DFT results

crystal	symmetry	system	method	result	measured
trigonal YAlN2	P3m1	-	MACE-MPA-0+D3(BJ) (machine-learned potential)	c44 28.62 GPa; Poisson's ratio (Hill) 0.376; polycrystalline longitudinal sound velocity 6.723 km s⁻¹; speed of sound (shear waves, polycrystal) 2.998 km s⁻¹; elastic-constant Debye temperature TD 416.8 K	-
hexagonal Ti2InGe	P6_3/mmc	-	MACE-MPA-0 (machine-learned potential)	c44 72.54 GPa; Poisson's ratio (Hill) 0.366; polycrystalline longitudinal sound velocity 4.683 km s⁻¹; speed of sound (shear waves, polycrystal) 2.151 km s⁻¹; elastic-constant Debye temperature TD 269.5 K	-
In2AlNAs2	I-4m2	-	PET-OMAD-S (machine-learned potential)	c44 44.24 GPa; Poisson's ratio (Hill) 0.297; Vickers hardness predicted by an empirical model 5.466 GPa; polycrystalline longitudinal sound velocity 4.838 km s⁻¹; speed of sound (shear waves, polycrystal) 2.598 km s⁻¹; elastic-constant Debye temperature TD 309.6 K	-
cubic TiWMoAl	F-43m	-	r²SCAN	c44 106.5 GPa; Drude plasma energy ħω_p averaged over directions 3.676 eV; product of resistivity and electron mean free path, averaged over directions 11.30 10⁻¹⁶ Ω m²; Poisson's ratio (Hill) 0.389	-
trigonal ZrWSi	P3m1	-	PET-OMat-S (machine-learned potential)	c44 80.78 GPa; Poisson's ratio (Hill) 0.358; polycrystalline longitudinal sound velocity 4.700 km s⁻¹; speed of sound (shear waves, polycrystal) 2.207 km s⁻¹; elastic-constant Debye temperature TD 280.5 K	-
layered LiRhO2	-	-	PET-OMAD-S (machine-learned potential)	c44 35.21 GPa; Poisson's ratio (Hill) 0.325; polycrystalline longitudinal sound velocity 5.417 km s⁻¹; speed of sound (shear waves, polycrystal) 2.760 km s⁻¹; elastic-constant Debye temperature TD 437.5 K	-
tetragonal HfNbC2	I4_1/amd	-	PET-OMAD-S (machine-learned potential)	c44 117.1 GPa; Poisson's ratio (Hill) 0.244; polycrystalline longitudinal sound velocity 6.587 km s⁻¹; speed of sound (shear waves, polycrystal) 3.830 km s⁻¹; elastic-constant Debye temperature TD 559.5 K	-
L12 ScPt3	Pm-3m	-	GGA-PBEsol	c44 134.5 GPa; Poisson's ratio (Hill) 0.294; polycrystalline longitudinal sound velocity 4.698 km s⁻¹; speed of sound (shear waves, polycrystal) 2.535 km s⁻¹; elastic-constant Debye temperature TD 338.4 K	-
β-CoGa	-	-	GGA-PBEsol	c44 122.9 GPa; Drude plasma energy ħω_p averaged over directions 4.254 eV; product of resistivity and electron mean free path, averaged over directions 13.76 10⁻¹⁶ Ω m²; Poisson's ratio (Hill) 0.335; polycrystalline longitudinal sound velocity 5.682 km s⁻¹; speed of sound (shear waves, polycrystal) 2.833 km s⁻¹	-
cubic ZrAg2Zn	Fm-3m	-	DFT-LDA	c44 57.25 GPa; Poisson's ratio (Hill) 0.408	-
WMoC	I41md	-	PET-OMat-S (machine-learned potential)	c44 146.3 GPa; Poisson's ratio (Hill) 0.253; polycrystalline longitudinal sound velocity 6.117 km s⁻¹; speed of sound (shear waves, polycrystal) 3.518 km s⁻¹; elastic-constant Debye temperature TD 499.3 K	-
trigonal TiSiC2	P3m1	-	MACE-MPA-0 (machine-learned potential)	c44 59.48 GPa; Poisson's ratio (Hill) 0.342; polycrystalline longitudinal sound velocity 8.000 km s⁻¹; speed of sound (shear waves, polycrystal) 3.918 km s⁻¹; elastic-constant Debye temperature TD 577.1 K	-
rock salt scandium antimonide	Fm-3m	-	GGA-PBEsol	c44 23.96 GPa; Poisson's ratio (Hill) 0.275; polycrystalline longitudinal sound velocity 4.666 km s⁻¹; speed of sound (shear waves, polycrystal) 2.600 km s⁻¹; elastic-constant Debye temperature TD 296.8 K	-
cubic Li2RhGa	F-43m	-	GGA-PBEsol	c44 64.96 GPa; Poisson's ratio (Hill) 0.313; polycrystalline longitudinal sound velocity 4.901 km s⁻¹; speed of sound (shear waves, polycrystal) 2.557 km s⁻¹; elastic-constant Debye temperature TD 362.7 K	-
α-molybdenum diboride	P6/mmm	-	PET-MAD-S 1.6 (machine-learned potential)	c44 144.3 GPa; Poisson's ratio (Hill) 0.233; polycrystalline longitudinal sound velocity 7.415 km s⁻¹; speed of sound (shear waves, polycrystal) 4.377 km s⁻¹; elastic-constant Debye temperature TD 700.5 K	MoB2 (phase not stated): Debye temperature = 534 K (calorimetric, low temperature, acoustic modes only convention, low-temperature heat capacity)
trigonal NbTiCN	P3m1	-	SevenNet-0 (machine-learned potential)	c44 73.52 GPa; Poisson's ratio (Hill) 0.304; polycrystalline longitudinal sound velocity 8.021 km s⁻¹; speed of sound (shear waves, polycrystal) 4.253 km s⁻¹; elastic-constant Debye temperature TD 640.1 K	NbTiCN (alloy, Fm-3m): Poisson's ratio = 0.22 (sound velocity)
cubic Pd3Pb	Pm-3m	-	GGA-PBEsol	c44 69.21 GPa; Poisson's ratio (Hill) 0.346; polycrystalline longitudinal sound velocity 4.191 km s⁻¹; speed of sound (shear waves, polycrystal) 2.035 km s⁻¹; elastic-constant Debye temperature TD 267.7 K	-
cubic titanium nitride	Fm-3m	keeping the HfN lattice	GGA-PBE	c44 128.3 GPa; Poisson's ratio (Hill) 0.153; polycrystalline longitudinal sound velocity 7.254 km s⁻¹; speed of sound (shear waves, polycrystal) 4.642 km s⁻¹; elastic-constant Debye temperature TD 666.8 K	unstrained TiN (B1, Fm-3m): Debye temperature = 636 K (calorimetric, computed per mole of metal atoms only, low-temperature specific heat); unstrained TiN (Fm-3m): Poisson's ratio = 0.19 (polycrystal, 298 K), longitudinal speed of sound = 9.4 km/s (Brillouin scattering), transverse speed of sound = 5.72 km/s (Brillouin scattering); unstrained TiN (cubic, Fm-3m): C44 = 170 GPa
tetragonal PbZnS2	P-4m2	-	BLYP	c44 -9.96 GPa	-
tetragonal TiTaNbC3	I4mm	-	MACE-MPA-0 (machine-learned potential)	c44 179.0 GPa; Poisson's ratio (Hill) 0.235; polycrystalline longitudinal sound velocity 8.143 km s⁻¹; speed of sound (shear waves, polycrystal) 4.795 km s⁻¹; elastic-constant Debye temperature TD 712.9 K	-
zinc blende copper(I) chloride	-	-	GGA-PBEsol	c44 15.09 GPa; Poisson's ratio (Hill) 0.422; polycrystalline longitudinal sound velocity 4.180 km s⁻¹; speed of sound (shear waves, polycrystal) 1.531 km s⁻¹; elastic-constant Debye temperature TD 195.8 K	C44 = 15.7 GPa (cubic ZnS structure), Poisson's ratio = 0.396 (zincblende, Hill average from single-crystal stiffnesses, ultrasonic pulse), longitudinal speed of sound = 3.512 km/s (zincblende, Hill average from single-crystal stiffnesses, ultrasonic pulse), transverse speed of sound = 1.456 km/s (zincblende, Hill average from single-crystal stiffnesses, ultrasonic pulse), Debye temperature = 240 K (sphalerite, 300 K)
AlB2-type titanium diboride	-	at 5 GPa	PET-OMAD-S (machine-learned potential)	c44 253.5 GPa; Poisson's ratio (Hill) 0.127; polycrystalline longitudinal sound velocity 11.43 km s⁻¹; speed of sound (shear waves, polycrystal) 7.469 km s⁻¹; elastic-constant Debye temperature TD 1208 K	TiB2 (P6/mmm) at ambient pressure: C44 = 250 GPa (single crystal), Poisson's ratio = 0.11 (ceramic, hot pressed), longitudinal speed of sound = 10.91 km/s (typical polycrystalline ceramic, density 4.48 g/cm3), transverse speed of sound = 7300 m/s (ceramic, about 1% porous, ultrasonic), Debye temperature = 820 K (calorimetric, low-temperature heat capacity)
TaSi2C3	P3m1	-	PET-OMat-S (machine-learned potential)	c44 73.07 GPa; Poisson's ratio (Hill) 0.269; polycrystalline longitudinal sound velocity 7.277 km s⁻¹; speed of sound (shear waves, polycrystal) 4.092 km s⁻¹; elastic-constant Debye temperature TD 596.3 K	-
tetragonal B2AlP2Sb	I-4m2	-	PET-OMAD-S (machine-learned potential)	c44 81.01 GPa; Poisson's ratio (Hill) 0.245; Vickers hardness predicted by an empirical model 9.910 GPa; polycrystalline longitudinal sound velocity 7.026 km s⁻¹; speed of sound (shear waves, polycrystal) 4.080 km s⁻¹; elastic-constant Debye temperature TD 531.5 K	-